Calculated properties

Q: What does HSE06 give for ZrN in P63/mmc (remark: doubtful: it includes the strain energy of another functional's geometry)?
A: The formation enthalpy is -1.86 eV per atom.
Experiment gives ZrN (Fm-3m) a formation enthalpy of -365.3 kJ/mol (298 K, NIST-JANAF thermochemical tables).

Q: What does PBEsol give for VTiB2 in Amm2 (at 10 GPa) (remark: without LO-TO splitting)?
A: The highest Γ-point phonon frequency is 829 cm-1.

Task: estimate the PBEsol result for HfTi3Ga4Sb4 in I4mm, No. 107.
Answer: formation enthalpy -0.37 eV per atom

Q: What does PBEsol give for MgAgSe2O6 in C2/m, No. 12 (under uniaxial strain of -1.2% in the [100] direction)?
A: The atomic volume is 14.5 A^3/atom.

Q: What does PBEsol give for Ta2TiV2N5 in P3m1, No. 156?
A: The formation enthalpy is -1.35 eV per atom.

Q: What does PBEsol give for Li2Sr2BrCl5 in P1 (remark: doubtful: two programs disagree under PBEsol)?
A: The directionally averaged hole effective mass (harmonic mean) is 1.925 m_e.

Q: What does r2SCAN+rVV10 give for Sr2AgO4 in I4/mmm?
A: The formation enthalpy is -1.85 eV per atom.

Task: estimate the WC result for Au2HgSnS3Te in Cm.
Answer: formation enthalpy -0.09 eV per atom